DFT results

Within OFR2, Ta3Sb (space group Pm-3n) is found to have an electronic DOS in a window of about ±0.2 eV centered on the Fermi energy of 0.399 states/eV per atom. Ti5Pd3 (space group P4/mmm) was studied in GGA-PBEsol, where its electronic DOS in a window of about ±0.2 eV centered on the Fermi energy equals 0.793 states/eV per atom, its Hill shear modulus equals 60.46 GPa, its VRH Young's modulus equals 160.9 GPa, its C11 equals 239.6 GPa, its C12 equals 87.35 GPa and its C13 equals 141.8 GPa. Within HSE, Sc4N3 (space group I4/mmm) is found to have an electronic DOS in a window of about ±0.2 eV centered on the Fermi energy of 0.273 states/eV per atom. Within WC+SOC, Ca2Cu (space group I4/mmm) (remark: doubtful) is found to have an electronic DOS in a window of about ±0.2 eV centered on the Fermi energy of 0.915 states/eV per atom. Within r2SCAN-L, Ni2Al (space group Cmc21) is found to have an electronic DOS in a window of about ±0.2 eV centered on the Fermi energy of 0.753 states/eV per atom. Within vdW-DF-cx, VW3N4 (space group Amm2) (fixed TaW3N4 cell) is found to have an electronic DOS in a window of about ±0.2 eV centered on the Fermi energy of 0.534 states/eV per atom. Zr3CoNi2Si3 (space group P-62m) was studied in BEEF-vdW, where its electronic DOS in a window of about ±0.2 eV centered on the Fermi energy equals 0.567 states/eV per atom. Within GGA-PBEsol, PbCd4SeTe4 (space group I4/mmm) is found to have an electronic DOS in a window of about ±0.2 eV centered on the Fermi energy of 0.345 states/eV per atom, a Hill shear modulus of 23.20 GPa, a VRH Young's modulus of 60.95 GPa, a C11 of 82.08 GPa, a C12 of 52.77 GPa and a C13 of 30.19 GPa. Pt5GaP (space group P4/mmm) was studied in SCAN, where its electronic DOS in a window of about ±0.2 eV centered on the Fermi energy equals 0.165 states/eV per atom. CaYS2 (space group P4/mmm) was studied in LDA, where its electronic DOS in a window of about ±0.2 eV centered on the Fermi energy equals 0.274 states/eV per atom, its ⟨vF⟩ equals 8.273 10⁵ m/s, its Hill shear modulus equals 56.74 GPa, its VRH Young's modulus equals 140.7 GPa, its C11 equals 159.1 GPa and its C12 equals 87.58 GPa. Within optB86b-vdW, Cs2Ni4Se3S (space group Amm2) is found to have an electronic DOS in a window of about ±0.2 eV centered on the Fermi energy of 1.173 states/eV per atom. Within r²SCAN, MgNbNi2 (space group P4/mmm) (remark: doubtful) is found to have an electronic DOS in a window of about ±0.2 eV centered on the Fermi energy of 0.591 states/eV per atom and a ⟨vF⟩ of 3.900 10⁵ m/s. CaAuZn2Si (space group I4mm) (-3.6% uniaxial strain along [100]) was studied in HSE, where its electronic DOS in a window of about ±0.2 eV centered on the Fermi energy equals 0.293 states/eV per atom, its total energy per atom referenced to zero strain equals 8.433 meV per atom and its stress along the uniaxial loading direction (positive for tension) equals -3.698 GPa. Within SCAN, TaMn2 (space group I4/mmm) is found to have an electronic DOS in a window of about ±0.2 eV centered on the Fermi energy of 1.224 states/eV per atom and a ⟨vF⟩ of 2.846 10⁵ m/s. Within HSE, Mn2AlB2 MAB phase (space group Cmmm) (uniaxial ε_[100] = +2%, ε⊥ = 0) is found to have an electronic DOS in a window of about ±0.2 eV centered on the Fermi energy of 0.105 states/eV per atom, a spin polarization near EF of 91.55 %, a highest spin magnetic moment among all atomic sites of 0.631 μ_B, a total energy per atom referenced to zero strain of 5.611 meV per atom and a stress along the uniaxial loading direction (positive for tension) of 9.984 GPa. Measurements on unstrained Mn2AlB2 (Cmmm) find an ordered moment of 0.71 μB (for Mn, 1.6 K, neutron powder diffraction). Ti2TaMo3 (space group Cmm2) was studied in WC, where its electronic DOS in a window of about ±0.2 eV centered on the Fermi energy equals 1.233 states/eV per atom.